Computed values

Task: estimate the r²SCAN result for AlB3As4 (R3m) (+1% uniaxial strain along [1-100]).
Answer: energy difference ΔE with respect to the unstrained lattice 1.071 meV atom⁻¹ and uniaxial stress (+ tensile, − compressive) 2.199 GPa

Task: estimate the PBEsol result for ordered CaTe0.8Se0.2 (C2/m).
Answer: E_f -1.72 eV/atom

Task: estimate the DD-PBE0 result for Na2InAlS4 (I-4) (on the lattice of Na2InAlSe4).
Answer: calculated energy band gap 3.90 eV

Q: What does HSE06 give for Si4Ge7C5 (Pm)?
A: The calculated energy band gap is 0.00 eV.

Q: What does r²SCAN+D3(BJ) give for C4H5NO4Se (P-1) (uniaxial strain ε = +2.4% along [010]) (remark: doubtful: a label or description may not fit the structure that was computed)?
A: The energy difference ΔE with respect to the unstrained lattice is 0.147 meV atom⁻¹ and the uniaxial stress (+ tensile, − compressive) is 0.207 GPa.

Task: estimate the PET-OMat-S (machine-learned potential) result for CoWAs2 (P63/mmc).
Answer: isotropic shear modulus μ (Hill approximation) 71.50 GPa, E_Hill 188.0 GPa, single-crystal elastic constant C11 221.0 GPa, single-crystal elastic constant C12 134.5 GPa, single-crystal elastic constant C13 133.6 GPa and single-crystal elastic constant C33 286.7 GPa

Task: estimate the r²SCAN result for K2Ga2As3 (P21/c) (uniaxial strain ε = +1.5% along [100]).
Answer: orientationally averaged effective hole mass (harmonic average) 0.401 m₀, energy difference ΔE with respect to the unstrained lattice 1.276 meV atom⁻¹ and uniaxial stress (+ tensile, − compressive) 1.032 GPa

Q: What does rVV10 give for C16H6S6 (C2/c) (under 3 GPa)?
A: The lowest optical phonon frequency at Γ (imaginary shown as negative) is 40.18 cm^-1.

Task: estimate the HSE06 result for VMnPd6 (P4/mmm).
Answer: magnetic moment 0.86 Bohr magnetons per atom

Task: estimate the rev-vdW-DF2 result for InSbSSe2 (P3m1).
Answer: orientationally averaged effective hole mass (harmonic average) 0.446 m₀

Task: estimate the EAM (force field) result for WNi3 (P21/m) (remark: doubtful: it relaxed to a cell whose proportions differ from the given one's by over 8%).
Answer: lowest optical phonon frequency at Γ (imaginary shown as negative) 66.52 cm^-1

Q: What does PBEsol give for Au3Cu (Pmmn)?
A: The average volume per atom is 15.7 Å³ per atom.
In experiments on Au3Cu (Pm-3m), the volume is 15.76 Å³/atom (diffraction).

Task: estimate the GW (G0W0 from r²SCAN) result for C10H10Br6IN2P (C2/m) (under 1 GPa).
Answer: calculated minimum direct band gap 2.726 eV

Task: estimate the MACE-MPA-0+D3(BJ) (machine-learned potential) result for Cs2BaSn2Te4 (C2/m).
Answer: lowest optical phonon frequency at Γ (imaginary shown as negative) 27.28 cm^-1

Task: estimate the r²SCAN result for Ti2TaC (P63/mmc) (remark: doubtful: the cell is unstable against strain in DFT).
Answer: single-crystal elastic constant C11 118.5 GPa, single-crystal elastic constant C12 353.3 GPa, single-crystal elastic constant C13 82.51 GPa, single-crystal elastic constant C33 313.7 GPa and single-crystal elastic constant C44 18.76 GPa

Q: What does HSE06 give for Ta3PdAu2 (P4/mmm)?
A: The electronic density of states near the Fermi level (within about 0.2 eV) is 0.489 states/eV per atom.